DFT results

Within DFT (PBEsol), monoclinic Cd3SSe2 (space group Cm, no. 8) (-1.5% uniaxial strain parallel to [001]) is found to have a theoretical bandgap of 0.7 eV.
Within optB86b-vdW, cubic SrHfO3 is found to have an average volume per atom of 14 Å³/atom.
In2AlGaMg2O8 (space group Pm) was studied in SevenNet-l3i5 (machine-learned potential), where its average volume per atom equals 12 Å³/atom.
SiC3 (space group Imm2) (+2% uniaxial strain along [100]) was studied in HSE06@PBE, where its theoretical bandgap equals 1.7 eV.
Within DFT (r2SCAN), NbSnS4 (space group P-6m2) is found to have a density of states within about 0.2 eV of the Fermi energy of 0.552 states/eV per atom.
Within GFN1-xTB (tight binding), trigonal titanium oxide (Ti3O) (space group P312, no. 149) (biaxially strained by +1% in the (0001) plane) is found to have a theoretical bandgap of 0.0 eV.
Within GFN1-xTB (tight binding), trigonal Ge3C (space group P-3m1, no. 164) (remark: without LO-TO splitting) is found to have a highest phonon wavenumber at q = 0 (without LO–TO splitting) of 536 cm⁻¹.
Within PBE+D3(BJ), Ga2TeSe (space group R3m) (+1% biaxial strain in the (0001) plane) is found to have an elastic strain energy of 1.414 meV atom⁻¹ and a mean biaxial stress (tension positive) of 0.856 GPa.
Within GFN1-xTB (tight binding), AlB5P6 (space group Cm) is found to have a theoretical bandgap of 1.6 eV.
ZrTi3Si8 (space group Amm2) was studied in DFT (PBEsol) (remark: doubtful: it includes the strain energy of another functional's geometry), where its formation energy per atom equals -0.7 eV atom⁻¹.
Within DFT (LDA), orthorhombic tungsten molybdenum vanadium oxide (WMoV2O8) (space group Cmmm, no. 65) is found to have a formation energy per atom of -2.6 eV atom⁻¹.
wurtzite AlN (space group P63mc, no. 186) (biaxially strained by -0.5% in the (0001) plane) was studied in DFT (LDA), where its softest optical mode frequency at q = 0 (negative if unstable) equals 237.2 cm⁻¹.
Within DFT (PBE), trigonal Sc2Al3BN6 (space group P3m1, no. 156) (with the lattice vectors of Ga2Al3BN6) is found to have an electron effective mass of 0.66 m0.
Within non-SCC DFTB (tight binding), hexagonal SiC (space group P-6m2, no. 187) is found to have an average volume per atom of 12 Å³/atom. Experiment gives SiC (R3m) a volume of 10.33 Å³/atom (diffraction).
Within DFT (PBE), SiGe5N8 (space group Pm) (+1.6% uniaxial strain along [010]) is found to have an electron effective mass of 0.27 m0.
Within r2SCAN+rVV10, trigonal AlBSb2 (space group P-3m1, no. 164) is found to have a density of states within about 0.2 eV of the Fermi energy of 0.366 states/eV per atom.
Within DFT (PBE), orthorhombic barium strontium zirconium oxide (BaSrZr2O6) (space group Amm2, no. 38) (biaxially strained by +2.4% in the (100) plane) is found to have a hole eff. mass (directional harmonic avg.) of 1.465 m0, an elastic strain energy of 13.61 meV atom⁻¹ and a mean biaxial stress (tension positive) of 5.762 GPa.
Within PET-OMAD-S (machine-learned potential), Hf2MoRu3Si3 (space group Amm2) is found to have an average volume per atom of 15 Å³/atom.
tetragonal Fe-Co-Ni compound FeCo2Ni (space group P4/mmm, no. 123) (biaxially strained by -1% in the (100) plane) was studied in EAM (force field), where its elastic strain energy equals 0.778 meV atom⁻¹ and its mean biaxial stress (tension positive) equals -1.373 GPa.
orthorhombic InAlPAs (space group Pmm2, no. 25) was studied in DFT (PBEsol), where its average volume per atom equals 24 Å³/atom.
trigonal lanthanum yttrium oxide (LaY3O6) (space group P3m1, no. 156) was studied in DFT (PBEsol), where its electron effective mass equals 0.98 m0.
orthorhombic Hf3SiO8 (space group Immm, no. 71) was studied in DFT (PBEsol), where its average volume per atom equals 11 Å³/atom.
Within DFT (PBE), ZrTiSi2 (space group P21/m) is found to have a density of states within about 0.2 eV of the Fermi energy of 0.313 states/eV per atom.
orthorhombic Mg3Zn4S3Se4 (space group Imm2, no. 44) (biaxially strained by -4.5% in the (001) plane) was studied in DFT (PBEsol), where its distance from Mg to its farthest first-shell neighbor equals 2.521 Å and its out-of-plane strain normal to (001) equals 5.490 %.